First-principles data

crystal, symmetry, system, method, remark, result, experimental value
PdAg2, Pnma, "(001) surface, 13.6 Å film", HSE, -, density of electronic states g(E) within roughly 0.2 eV on either side of the Fermi level 0.244 states/eV per atom, -
Si₄As₃NO₂, P1, -, GGA-PBEsol, -, heat of formation -0.86 eV per atom, -
Zr₂Si (dizirconium silicide), I4/mcm, "Na_Si, dopant: Na, 6.25%", HSE, -, density of electronic states g(E) within roughly 0.4 eV on either side of the Fermi level 0.402 states/eV per atom, -
SnGeSe₂, Cm, "V_Se⁰ (site 3 of 8), supercell size: 48 atoms, reference: pure elements", DFT-LDA, doubtful: it includes the strain energy of another functional's geometry, ΔE_f 2.38 eV, -
MgZn₄O₅, Immm, -, r²SCAN, -, conduction-band effective mass 0.24 m_0, -
(11-20) LaAg₂Zn surface, R-3m, 11.4 Å thick film, r2SCAN+D4, -, calculated VBM–CBM gap 0.00 eV, -
SrFe₂OSe₂, Pmmn, "S_Se, substituted fraction x = 1/8", r2SCAN+rVV10, not the ground state, net μ_spin per cell 32 Bohr magnetons; highest spin moment of any atom 3.358 Bohr magnetons, -
SnGeTe₂, C2, "Sb_Sn (site 2 of 3), substituted fraction x = 1/9", HSE, doubtful: it includes the strain energy of another functional's geometry, substitution energy 1.15 eV, -
Cd2Ge2P3As, C2, -, HSE, -, "crystal density 4.827 g/cm³; average nearest-neighbour interatomic distance 2.404 Å; a 12.36 Å; unit-cell parameter b 5.795 Å; cell parameter along the c axis 5.835 Å; ∠(a, c) of the conventional cell 117.7 deg", -
(101) TaNb₄Mn₅ surface, P4/mmm, 5.9 Å thick film, N12, doubtful: it includes the strain energy of another functional's geometry, specific surface energy 3.39 J/m^2, -
(10-10) LaPdIn surface, P-62m, 19.7 Å thick film, r2SCAN+SOC, -, calculated VBM–CBM gap 0.00 eV, -
NiSi₂ (nickel disilicide), Fm-3m, "(311) surface, 14.6 Å thick film", optPBE-vdW, doubtful: it includes the strain energy of another functional's geometry, specific surface energy 1.18 J/m^2, -
BaYMn₄P₄, P4/mmm, "Ba_Y⁰, supercell of 40 atoms", HSEsol, -, density of electronic states g(E) within roughly 0.4 eV on either side of the Fermi level 0.407 states/eV per atom; near-E_F spin polarization -8.42 %; net μ_spin per cell 56.18 Bohr magnetons; highest spin moment of any atom 3.466 Bohr magnetons, -
chalcopyrite zinc silicon arsenide, I-42d, "Hf_Zn, dopant: Hf, 25%", HSE, "doubtful: the run may have ended in a false, metastable or unconverged electronic or spin state", net μ_spin per cell 0.250 Bohr magnetons; highest spin moment of any atom 0.026 Bohr magnetons, -
(101) Cd₂GeSe₄ surface, I-42m, 5.2 Å thick film, r²SCAN, -, EA 3.71 eV, -
(101) Al₄Si surface, I4/m, 13.5 Å thick film, DFT-LDA, -, work function Φ 4.30 eV, -
PrRuGe, P4/nmm, -, r²SCAN, -, atomic volume 21.5 Å³/atom, -
(0001) CrAl₃ surface, P6₃/mmc, 6.8 Å thick film, PBEsol+SOC, -, work function Φ 4.51 eV, -
M-yttrium niobate, -, "Lu_Y, substituted fraction x = 1/4", DFT-LDA, -, calculated maximum bandgap in the neighbourhood of the Fermi energy 3.601 eV; calculated occupied-unoccupied gap 3.601 eV, "undoped YNbO4 (monoclinic fergusonite, C2/c): band gap 4.56 eV (powder, 300 K, diffuse reflectance)"
Co5Ni, P-62m, "neutral Ni vacancy, 36-atom cell, Ni-rich", GGA-PBEsol, -, ΔE_f 2.09 eV, -
Ba2CuAg3O4, C2/m, -, r²SCAN, -, heat of formation -1.37 eV per atom, -
2H delafossite YCuO₂, -, "Sb_Y, substituted fraction x = 1/8", r²SCAN, -, substitution energy 7.33 eV, -
(010) Sc₂InAl₂N₅ surface, Imm2, 4.4 Å thick film, GGA-PBEsol, -, specific surface energy 1.06 J/m^2, -
Zr4InC2S, P-6m2, "(11-20) surface, 5.0 Å film", SevenNet-0 (machine-learned potential), -, specific surface energy 1.68 J/m^2, -